NiSr<sub>3</sub>N<sub>2</sub>O (space group P4/mmm), (001) biaxial strain, ε = -0.75% by HSE06 => magnetic moment 0.00 μB per atom
ordered Hf<sub>0.5</sub>Zr<sub>0.5</sub>VO<sub>4</sub> (space group P422) by r²SCAN => magnetic moment 0.17 μB per atom
In<sub>4</sub>SnTe<sub>7</sub> (space group P-3m1) by r²SCAN+rVV10 => mean atomic volume 31.5 Å3/atom
double perovskite WZnBa<sub>2</sub>O<sub>6</sub> by r²SCAN+rVV10 => mean atomic volume 13.3 Å3/atom [lab value: volume 13.37 Å³/atom (diffraction)]
Mo<sub>2</sub>PbAg<sub>2</sub>O<sub>8</sub> (space group R-3m) by revTPSS (remark: doubtful: it includes the strain energy of another functional's geometry) => formation energy per atom -1.31 eV atom⁻¹
Ni<sub>5</sub>PtFeMn (space group Amm2), +3% axial strain in the [100] direction by PET-OMat-S (machine-learned potential) => mean atomic volume 12.0 Å3/atom
Al<sub>4</sub>Ni<sub>5</sub>Mo (space group P4/mmm), (001) biaxial strain, ε = +1.5% by PBEsol => electronic DOS in a window of about ±0.2 eV centered on the Fermi energy 0.635 states/eV per atom, E<sub>strained</sub> − E<sub>unstrained</sub> 2.195 meV per atom, average of the two in-plane principal stresses (tension taken as positive) 2.314 GPa
Ni3P2 (space group P4/mbm), at 6 GPa by PET-OMat-S (machine-learned potential) => mean atomic volume 11.4 Å3/atom
ordered Sn<sub>0.5</sub>Ge<sub>0.2</sub>Si<sub>0.3</sub> (space group Imm2) by r²SCAN => mean atomic volume 27.7 Å3/atom
TiRu4Al3 (space group P4/mmm) by r²SCAN => mean atomic volume 13.6 Å3/atom
Zr<sub>3</sub>Sc<sub>2</sub>N<sub>4</sub> (space group P-3m1) by SevenNet-0 (machine-learned potential) => formation energy per atom -1.68 eV atom⁻¹
Ga<sub>2</sub>LiSc<sub>2</sub> (space group P4/mbm) by HSE06 (remark: without LO-TO splitting) => top zone-centre optical mode 406 1/cm
Pt2CuAl (space group P4/mmm) by r²SCAN => lattice parameter along the a axis 3.969 angstrom, c-axis lattice parameter 3.491 angstrom, density ρ 14.51 g/cc, nearest-neighbor distance averaged over all atoms 2.643 angstrom, minimum Pt–neighbor distance d<sub>min</sub> 2.643 angstrom
BiOsCa<sub>2</sub>O<sub>6</sub> (space group R-3) by r²SCAN => mean atomic volume 13.8 Å3/atom
NiAu<sub>5</sub>As (space group P4/mmm) by PBEsol => formation energy per atom 0.15 eV atom⁻¹
Nb2Ge (space group I4/mcm) by PBEsol => formation energy per atom -0.43 eV atom⁻¹